crystal; space group; case; theory; remark; result; measured
orthorhombic RhFeO₃ (rhodium iron oxide); Pnma, No. 62; -; PBE+U; -; net magnetic moment μ 0.0 μB per atom; -
KLaTi2O6; Amm2; on the lattice of KLaZr2O6; WC; -; reciprocal of the direction-averaged inverse hole effective mass 1.394 m₀; -
hexagonal trilithium phosphide; -; +3% biaxial strain in (0001), no Poisson relaxation; r2SCAN; without LO-TO splitting; highest Γ-point phonon frequency 488 1/cm; -
orthorhombic intermetallic TmTb₂CrNi₂; Pnma, No. 62; -; PBE; -; "unit-cell parameter a 22.54 Å; lattice constant b 4.017 Å; c-axis length 5.601 Å"; -
rock-salt SrO; Fm-3m; at 8 GPa; PBEsol; -; average volume per atom 16 Å^3/atom; SrO (Fm-3m) at ambient pressure: volume 17.18 Å³/atom (diffraction)
CuAu-ordered GaP₀.₅As₀.₅; -; -; revTPSS; -; average volume per atom 22 Å^3/atom; -
hexagonal FeB₂ (iron diboride); P6/mmm, No. 191; uniaxial [0001] strain of -1.2%; PBEsol; -; "unit-cell parameter a 3.044 Å; c-axis length 2.625 Å; D_calc 6.109 g/cm3; mean distance to the closest neighbouring atom 1.903 Å; shortest B nearest-neighbour distance 1.757 Å; d_max from B to its first coordination shell 1.757 Å"; unstrained FeB2 (P6/mmm): a = 3.045, c = 3.035 Å (diffraction)
orthorhombic In₃Ga₂AlSb₆ (indium gallium aluminum antimonide); C222, No. 21; -; PBEsol; -; "G_VRH 24.06 GPa; isotropic Young's modulus in the Voigt–Reuss–Hill (VRH) scheme 61.54 GPa; Voigt-Reuss-Hill Poisson ratio ν_VRH 0.279; empirically predicted hardness H_V 3.634 GPa; longitudinal sound speed in the polycrystalline material 3.799 km s⁻¹; aggregate shear-wave velocity V_S 2.104 km s⁻¹"; -
TiNbCl6; Fm-3m; at 1 GPa; LDA; -; DOS within ~0.2 eV of E_F 0.541 states/eV per atom; -
orthorhombic Cs₂PdBr₃Cl; Amm2, No. 38; -; SevenNet-l3i5 (machine-learned potential); -; average volume per atom 43 Å^3/atom; -
Au4In2Pd3Sb3; P3m1; -; MACE-MPA-0 (machine-learned potential); -; E_f 0.0 eV per atom; -
monoclinic SnSi₂S₆; C2, No. 5; -; MACE-MPA-0+D3(BJ) (machine-learned potential); -; lowest zone-center optical phonon frequency (negative if imaginary) 62.15 1/cm; -
rhombohedral ordered Hf₀.₅Ti₀.₅C; R3̄m, No. 166; -; PBEsol; -; average volume per atom 11 Å^3/atom; -
wurtzite indium mononitride; -; -; r2SCAN; -; lowest zone-center optical phonon frequency (negative if imaginary) 87.06 1/cm; -
trigonal intermetallic Co₂NiPt₃; P3̄m1, No. 164; -; TPSS; -; theoretical band gap E_g 0.0 eV; -
Co3Ni3GeSi2; Pm; -; MACE-MPA-0 (machine-learned potential); -; lowest zone-center optical phonon frequency (negative if imaginary) 98.56 1/cm; -
orthorhombic ScGaTa₂O₈ (scandium gallium tantalum oxide); Imm2, No. 44; at a pressure of 10 GPa; PET-OMat-S (machine-learned potential); -; average volume per atom 11 Å^3/atom; -
trigonal HfTaNb₂N₄ (hafnium tantalum niobium nitride); P3m1, No. 156; lattice parameters set to TiTaNb₂N₄ values; PBEsol; -; theoretical band gap E_g 0.0 eV; -
rhombohedral FeCoO₂ (iron cobalt oxide); R3̄m, No. 166; -; PBEsol; -; "DOS within ~0.4 eV of E_F 1.002 states/eV per atom; degree of spin polarisation around E_F -65.91 %; largest local spin magnetic moment μ_spin 3.613 μ_B; relative energy vs. P3m1 ordering -5.740 meV per atom"; -
tetragonal intermetallic CaPb; P4/mmm, No. 123; -; PBEsol; -; DOS within ~0.4 eV of E_F 0.419 states/eV per atom; -
AuAlS2; R3m; -; PBEsol; -; E_f -0.5 eV per atom; -
sulvanite Cu3NbS4; P-43m; -; PBEsol; -; ε(0) 7; -
tetragonal TeSe₂; P4₃2₁2, No. 96; +2% biaxial strain in (110), no Poisson relaxation; AM05; -; electron band mass 0.27 m₀; -
tiemannite (mercury(II) selenide); -; +3% equibiaxial strain in (001); r2SCAN; without LO-TO splitting; highest Γ-point phonon frequency 115 1/cm; unstrained HgSe (F-43m): highest zone-centre phonon 133 cm⁻¹ (90 K, Raman scattering)